Simulation summary

At the rev-vdW-DF2 level, C3IN (No. 11) shows a cell volume per atom of 20.9 Å3/atom. According to PET-OMat-S (machine-learned potential), WFe2Ni (No. 123) (-1.6% biaxial strain in the (001) plane) has a cell volume per atom of 11.6 Å3/atom. At the PET-OMat-S+D3(BJ) (machine-learned potential) level, CsSe3 (No. 2) (+2.4% uniaxial strain along [001]) shows a cell volume per atom of 34.2 Å3/atom. According to r²SCAN+D3(BJ), C12H24N2S2 (No. 2) has a cell volume per atom of 8.8 Å3/atom. According to HISS, CoNi4Cu3 (Cmmm) (remark: doubtful) has a cell volume per atom of 12.2 Å3/atom. According to MACE-MPA-0 (machine-learned potential), WAl (No. 141) has a cell volume per atom of 15.0 Å3/atom. According to WC, Pb2BiNbO6 (No. 12) has a cell volume per atom of 15.1 Å3/atom. According to AM05, Ti2Ni4InGa (P4/mmm) has a cell volume per atom of 13.2 Å3/atom. At the DFT (PBEsol) level, YSc3In2N6 (No. 38) (-3.6% biaxial strain in the (001) plane) shows a cell volume per atom of 11.8 Å3/atom. At the r2SCAN meta-GGA level, NaCu3ZrSe2S2 (No. 35) shows a cell volume per atom of 22.0 Å3/atom. According to PET-MAD-S 1.6+D3(BJ) (machine-learned potential), InAl5P6 (No. 21) (-2.25% biaxial strain in the (001) plane) has a cell volume per atom of 20.5 Å3/atom. At the DFT (PBEsol) level, InMnGaCl6 (No. 149) (no spin) shows a cell volume per atom of 24.5 Å3/atom. According to DFT (PBEsol), MgCd3Zr4Bi4 (No. 38) has a cell volume per atom of 24.3 Å3/atom. According to PET-MAD-S 1.6 (machine-learned potential), BaSbAs2 (C2/m) (at 1 GPa) has a cell volume per atom of 29.5 Å3/atom. At the r2SCAN meta-GGA level, HgB2GeO6 (No. 148) (-0.75% biaxial strain in the (11-20) plane) shows a cell volume per atom of 10.0 Å3/atom. At the r2SCAN meta-GGA level, Ca2RhPt3 (No. 166) shows a cell volume per atom of 18.3 Å3/atom. At the PET-MAD-S 1.6 (machine-learned potential) level, InAlS3 (No. 194) (+1% biaxial strain in the (10-10) plane) shows a cell volume per atom of 20.9 Å3/atom. According to r2SCAN meta-GGA, ZrRh4Ga3 (No. 166) (+2% biaxial strain in the (0001) plane) has a cell volume per atom of 14.9 Å3/atom. At the r2SCAN meta-GGA level, corundum-type V2O3 (R-3c) shows a cell volume per atom of 10.1 Å3/atom. In the lab, it shows a volume of 9.86 Å³/atom (diffraction). At the r2SCAN meta-GGA level, V3Zn2 (I4/mmm) (+0.5% uniaxial strain along [110]) shows a cell volume per atom of 13.4 Å3/atom. According to r2SCAN meta-GGA, AuZn5Ga4 (No. 166) has a cell volume per atom of 16.1 Å3/atom. According to DFT (PBEsol), Zr2Ti2Ru3N7 (No. 160) (-0.5% biaxial strain in the (0001) plane) has a cell volume per atom of 10.1 Å3/atom. At the SCAN+rVV10 level, wurtzite GaP (P63mc) shows a cell volume per atom of 20.1 Å3/atom. Experimentally, GaP (F-43m) has a volume of 20.24 Å³/atom (diffraction). According to EAM (force field), Ti2W5 (No. 12) (+0.8% uniaxial strain along [010]) has a cell volume per atom of 16.3 Å3/atom. According to r2SCAN meta-GGA, Hf2Ir2Co2InPb (P-4m2) has a cell volume per atom of 17.3 Å3/atom. At the DFT (PBEsol) level, LuScGe2O7 (C2) shows a cell volume per atom of 12.9 Å3/atom. According to PET-OMAD-S (machine-learned potential), VSi (No. 198) has a cell volume per atom of 13.0 Å3/atom. At the BEEF-vdW level, PtCo5Al6 (No. 65) shows a cell volume per atom of 12.2 Å3/atom. According to PET-OMat-S (machine-learned potential), VCo4Ga3 (No. 65) (Cmmm order with 42% unlike pairs) has a cell volume per atom of 12.0 Å3/atom. At the PET-OMat-S (machine-learned potential) level, Eu2YAl6Ge6 (P-31m) shows a cell volume per atom of 21.9 Å3/atom. According to r2SCAN meta-GGA, MoCrIr6 (No. 123) has a cell volume per atom of 14.2 Å3/atom. According to MEAM (force field), γ′-TiNi3 has a cell volume per atom of 12.0 Å3/atom. In the lab, TiNi3 (P63/mmc) shows a volume of 11.67 Å³/atom (diffraction).